[MACE-MPA-0 (machine-learned potential)] In2GeSiO7 [C2/m], ordered C2/m structure with 0% unlike-atom pairs: volume = 13.0 Å³ per atom
[PBEsol+D3(BJ)] Bi4AsO4I [C2/m], under uniaxial strain of +1.5% in the [100] direction: energy relative to the unstrained cell = 1.287 meV/atom, uniaxial stress, positive in tension = 1.425 GPa
[r2SCAN meta-GGA] In4P3Sb [R3m]: lowest optical phonon at the zone centre (negative if imaginary) = 31.60 cm⁻¹
[PBEsol+SOC] Ca2TeSe [P4mm], ordered P4mm structure with 33% unlike-atom pairs (remark: doubtful: it includes the strain energy of another functional's geometry): energy relative to the P4/nmm order = 5.102 meV/atom
[HSE06 hybrid DFT] InMn2NaTe4 [I-42m]: computed band gap = 2.42 eV
[PET-MAD-S 1.6 (machine-learned potential)] AlIn3Sc2N6 [Amm2], under uniaxial strain of -3% in the [010] direction: volume = 11.4 Å³ per atom
[DFT (PBEsol)] HCdOBr [P63mc]: volume = 16.0 Å³ per atom
[GFN1-xTB (tight binding)] HgCuAgI4 [P222], (100) plane strained biaxially by +2.4%, remaining dimensions unchanged (remark: without LO-TO splitting): top optical phonon = 171 cm⁻¹
[PET-MAD-S 1.6 (machine-learned potential)] Sn3Si2C3 [Pm]: volume = 16.8 Å³ per atom
[PET-MAD-S 1.6 (machine-learned potential)] 3R-InAgO2: shear modulus (Hill average) = 27.83 GPa, Young's modulus (Hill average) = 77.42 GPa, elastic constant C11 = 170.9 GPa, elastic constant C12 = 69.39 GPa, elastic constant C13 = 80.82 GPa, elastic constant C33 = 296.4 GPa
[DFT (PBE)] alpha-Fe: density of states within about 0.2 eV of the Fermi level = 0.961 states/eV per atom, mean Fermi velocity = 3.951 10⁵ m/s, spin polarisation near the Fermi level = 47.38 %, largest spin moment on one atom = 2.236 μB, Drude plasma energy (mean over directions) = 6.596 eV, resistivity times mean free path, ρλ (mean over directions) = 5.542 10⁻¹⁶ Ω m² [experimental value: ordered moment = 2.2 μB (for Fe, neutron scattering), plasma energy = 4.1 eV]
[DFT (PBEsol)] RuV3 [Fm-3m]: density = 8.188 g/cm³, mean distance to the nearest neighbour = 2.557 Å, lattice constant a = 5.906 Å, mean distance from the Ru site to its 8 nearest neighbours = 2.557 Å
[GW (G0W0@PBE)] SnGeO4 [Cmmm], under uniaxial strain of +3% in the [001] direction: computed smallest direct gap = 2.259 eV
[r2SCAN meta-GGA] Pt2Rh2LaSm [Imm2], -1.5% (001) biaxial strain (remark: doubtful: the cells may be in different spin or electronic states, so their differences needn't come from the stated change): net moment = 0.96 μB per atom
[DFT-LDA] K3Cu3As2 [R-3m]: computed band gap = 1.06 eV
[PET-OMat-S (machine-learned potential)] AlGa2N3 [P3m1], under +2.25% shear between [1-100] and [0001]: energy relative to the unstrained cell = 1.815 meV/atom, shear stress = 2.251 GPa